Simulation summary

compound	space group	case	theory	remark	result	experimental value
alpha-Cr	-	-	PBEsol	-	average volume per atom 11.1 Å³/atom	volume = 11.99 Å³/atom (diffraction)
Hf2MoWO10	Cm	Nb substituting for Hf (site 2 of 2), 1 in 4	LDA	-	DOS within ~0.4 eV of E<sub>F</sub> 0.055 states/eV per atom	-
AuCuSn2	Pnnm	(001) surface, 8.7 Å film	SCAN	-	DOS within ~0.2 eV of E<sub>F</sub> 0.344 states/eV per atom	-
NiAl3	Pnma	(010) surface, 3.7 Å film	r2SCAN	-	DOS within ~0.2 eV of E<sub>F</sub> 0.789 states/eV per atom	-
Pd<sub>2</sub>GdP<sub>2</sub>	No. 139	-	PBE+U	-	total magnetic moment per atom 1.41 μB per atom	-
In<sub>8</sub>SbPAs<sub>6</sub>	No. 8	-	r2SCAN	-	density ρ 5.453 g/cm^3; ⟨d<sub>NN</sub>⟩ 2.630 Å; lattice constant a 15.04 Å; unit cell dimension b 8.683 Å; unit-cell parameter c 7.521 Å; cell angle beta (conventional cell) 109.5 degrees	-
AgNaClBr	No. 160	(11-20) facet, d<sub>slab</sub> = 8.1 Å	PBEsol	-	surface energy 0.25 J m-2	-
C15 YIr2	Fd-3m	Ag substituting for Ir, 1 in 16	PBEsol	-	substitutional energy 1.05 eV	-
Sn<sub>4</sub>Pb<sub>2</sub>Se<sub>3</sub>Te<sub>3</sub>	No. 10	(110) facet, d<sub>slab</sub> = 3.8 Å	r2SCAN	-	IP 4.58 eV	-
IrRu<sub>5</sub>	No. 155	-	rSCAN	-	DOS within ~0.4 eV of E<sub>F</sub> 0.812 states/eV per atom	-
Cu<sub>2</sub>SeTe	No. 25	2D sheet, 2L	revPBE+D3(BJ)	-	DOS within ~0.2 eV of E<sub>F</sub> 0.405 states/eV per atom	-
GaAlSb2	Pmc21	(010) surface, 22.7 Å film	HSE06@PBE	-	E<sub>vac</sub> − E<sub>CBM</sub> 3.82 eV	-
In3AuSn	Cm	(010) surface, 3.5 Å film	WC	-	DOS within ~0.2 eV of E<sub>F</sub> 0.696 states/eV per atom	-
cubic BaZrO3	Pm-3m	Ca substituting for Ba, 1 in 8	RPBE	doubtful: it includes the strain energy of another functional's geometry	substitutional energy 0.78 eV	-
Ba2Sr2Hf3ZrO12	P4mm	-	LDA	doubtful: it includes the strain energy of another functional's geometry	ΔE<sub>f</sub> -3.92 eV per atom	-
Ti<sub>2</sub>ZrSi<sub>3</sub>O<sub>12</sub>	No. 1	-	PBEsol	-	alloy formation enthalpy from the P2 parent compounds TiSiO<sub>4</sub> and ZrSiO<sub>4</sub> 0.888 meV per atom	-